Computed values

1. orthorhombic HLaO in Fddd, external pressure of 6 GPa: GGA-PBE computed energy band gap 2.1 eV
2. PtPd2NiSi4 in Pm, +2% uniaxial strain along [100]: GGA-PBEsol volume 14 Å^3/atom
3. cubic ordered Sc<sub>0.25</sub>Al<sub>0.75</sub>N in P-43m: MACE-MPA-0 (machine-learned potential) volume 12 Å^3/atom
4. hexagonal BO<sub>4</sub>Sb in P6<sub>4</sub>22: GGA-PBE volume 15 Å^3/atom
5. trigonal HfYZr<sub>2</sub> in P3m1: GGA-PBE formation energy per atom 0.1 eV per atom
6. monoclinic C<sub>2</sub>SiW in Cm, [100] axis strained uniaxially by +1%: r²SCAN (remark: doubtful: the average over energy may be far from the value at the Fermi level itself, and can even change the other way) N(E) within ~0.4 eV of E<sub>F</sub> 0.318 states/eV per atom
7. tetragonal Ba<sub>2</sub>MoO<sub>6</sub>Ti in P4/mmm: PET-OMAD-S (machine-learned potential) bulk modulus B 180 GPa
8. rhombohedral Fe<sub>3</sub>O<sub>6</sub>S in R3, external pressure of 15 GPa: rSCAN N(E) within ~0.2 eV of E<sub>F</sub> 0.697 states/eV per atom, spin polarisation near the Fermi level -31.11 %, max. atomic spin moment m<sub>s</sub> 3.829 Bohr magnetons
9. rhombohedral Co<sub>3</sub>Mn in R-3m, biaxially strained by -1% in the (0001) plane: revPBE N(E) within ~0.2 eV of E<sub>F</sub> 1.108 states/eV per atom, Fermi-surface average of v<sub>F</sub> 2.925 10⁵ m/s, spin polarisation near the Fermi level -40.86 %, max. atomic spin moment m<sub>s</sub> 2.823 Bohr magnetons [expt.: unstrained Co0.75Mn0.25 (alloy, Fm-3m): ordered moment = 0.6 μB (for Co, average moment)]
10. Mo: r²SCAN volume 16 Å^3/atom [expt.: volume = 15.58 Å³/atom (diffraction)]
11. CdTeMoO6 in P-421m, -3% biaxial strain in the (001) plane: rev-vdW-DF2 average electron effective mass 1.36 m0
12. 4H-Ge in P63/mmc, -3% biaxial strain in the (0001) plane: rSCAN volume 22 Å^3/atom [expt.: unstrained Ge (Fd-3m): volume = 22.64 Å³/atom (298 K, diffraction)]
13. orthorhombic ordered Hg<sub>0.8</sub>Mg<sub>0.2</sub>Te in Imm2: LDA volume 33 Å^3/atom
14. Ca3Ce3CdPb in R-3m: MACE-MPA-0 (machine-learned potential) formation energy per atom -0.1 eV per atom
15. Ga2AlP3 in Cmc21, Cmc21 order with 56% unlike pairs: GGA-PBEsol volume 20 Å^3/atom
16. trigonal C<sub>2</sub>Hf<sub>2</sub>NZr in P3m1, biaxially strained by +2.4% in the (0001) plane, cell otherwise fixed: LDA computed energy band gap 0.0 eV